Calculated properties

rev-vdW-DF2 predicts that SnWO5 [Pmc2_1] has a density of 5.838 g/cm³, a mean distance to the nearest neighbour of 1.868 Å, a lattice constant a of 3.460 Å, a lattice constant b of 11.68 Å, a lattice constant c of 5.383 Å and a mean distance from the Sn site to its 4 nearest neighbours of 1.991 Å.
MS2 predicts that GaS [P6_3/mmc] (initially wurtzite) (remark: doubtful: it includes the strain energy of another functional's geometry) has an energy relative to the P-6m2 structure of 363.0 meV/atom.
LDA gives Se [Pmma] a volume of 21.4 Å³/atom. In experiments on Se (P21/c), the volume is 30.13 Å³/atom (diffraction).
GGA-PBEsol predicts that Pb4AlRuTa2O12 [I4/mmm] has a formation energy of -1.96 eV/atom.
GGA-PBE gives HfGe5N8 [I-4] a calculated smallest direct gap of 1.155 eV.
MACE-MPA-0 (machine-learned potential) gives Hf4Al2CO [P-3m1] a bulk modulus of 139 GPa.
GGA-PBE gives Pd3Cu3Sn2 [R3m] a density of states within about 0.2 eV of the Fermi level of 0.339 states/eV per atom.
PBE+D3(BJ) gives LaSbN2Br2 [Pmm2] a calculated band gap of 0.00 eV.
LDA gives CdSnS2 [P4mm] (under 2 GPa) (remark: doubtful) a density of states within about 0.2 eV of the Fermi level of 0.240 states/eV per atom.
PET-OMAD-S (machine-learned potential) predicts that HfZrO4 [Pban] has a volume of 11.0 Å³/atom.
GGA-PBEsol gives ceria (CeO2) [Fm-3m] (+1.5% (111) biaxial strain, out-of-plane dimension fixed) a lowest optical phonon at the zone centre (negative if imaginary) of 252.6 cm⁻¹, a mean electronic relative permittivity of 7.944 and a long-wavelength refractive index (mean over directions) of 2.818. Experimentally, unstrained CeO2 (cubic, Fm-3m) has a refractive index of 2.2 (at 5000 nm). Experimentally, unstrained CeO2 (fluorite, Fm-3m) has an electronic permittivity of 5.31.
PBE+D3(BJ) predicts that Hf3S4Se2 [P-3m1] (-1% (0001) biaxial strain) (remark: without LO-TO splitting) has a highest zone-center phonon frequency of 332 cm-1.
PBE+D3(BJ) gives In4TeSeS2 [P3m1] a formation energy of -0.46 eV/atom.
GGA-PBEsol gives ThB6 [Pm-3m] (+1.6% biaxial strain in the (001) plane) a density of states within about 0.2 eV of the Fermi level of 0.233 states/eV per atom, an energy relative to the unstrained cell of 8.498 meV/atom and a mean in-plane stress, positive in tension of 8.414 GPa.
GGA-PBE predicts that NiO [Fm-3m] (+2% (001) biaxial strain) (remark: not the ground state) has a density of states within about 0.2 eV of the Fermi level of 0.518 states/eV per atom, a mean Fermi velocity of 2.931 10⁵ m/s, a spin polarisation near the Fermi level of 3.26 %, a largest spin moment on one atom of 1.455 μB, an energy relative to the unstrained cell of 3.932 meV/atom and a mean in-plane stress, positive in tension of 3.911 GPa. As measured, unstrained NiO (rhombohedrally distorted rocksalt, antiferromagnetic, Fm-3m) has an ordered moment of 1.9 μB (for Ni, 7.7 K, neutron powder diffraction).
GGA-PBE predicts that omega-phase Hf has a density of states within about 0.2 eV of the Fermi level of 0.765 states/eV per atom and a mean Fermi velocity of 3.810 10⁵ m/s.
HSE06@PBE gives a free-standing 2D crystal of Y2Se3 an ionization energy of 7.21 eV.
HSE06@PBE predicts that Al3PAs2 [I-4m2] (under uniaxial strain of +2.4% in the [001] direction) has a calculated band gap of 2.05 eV.
GGA-PBEsol gives Cd2Zn2S3Se [P3m1] a mean electron effective mass of 0.12 m_e.
GGA-PBE gives hcp Li [P63/mmc] (+1.8% shear strain between [11-20] and [1-100]) a calculated band gap of 0.00 eV. In experiments on unstrained Li (phase not stated), the band gap is 0 eV (a metal, no gap).
PBE+D3(BJ) predicts that In8Te2Se3S3 [Pm] (+0.5% (001) biaxial strain) has a hole mass (harmonic mean over directions) of 0.146 m_e, an energy relative to the unstrained cell of 0.188 meV/atom and a mean in-plane stress, positive in tension of 0.369 GPa.
MACE-MPA-0 (machine-learned potential) gives CdSnHg2Se4 [Pmmm] (-4.5% (001) biaxial strain) an energy relative to the unstrained cell of 24.96 meV/atom and a mean in-plane stress, positive in tension of -3.664 GPa.
GGA-PBEsol predicts that Nb2VRe [P2/m] (+1% uniaxial strain along [010]) has a density of states within about 0.2 eV of the Fermi level of 0.755 states/eV per atom, a mean Fermi velocity of 5.008 10⁵ m/s, an energy relative to the unstrained cell of 1.077 meV/atom and a uniaxial stress, positive in tension of 2.153 GPa.
SevenNet-l3i5 (machine-learned potential) predicts that ScGa2AlO6 [R3] has a shear modulus (Hill average) of 84.77 GPa, a Young's modulus (Hill average) of 221.6 GPa, an elastic constant C11 of 341.6 GPa, an elastic constant C12 of 159.8 GPa, an elastic constant C13 of 109.8 GPa and an elastic constant C33 of 293.0 GPa.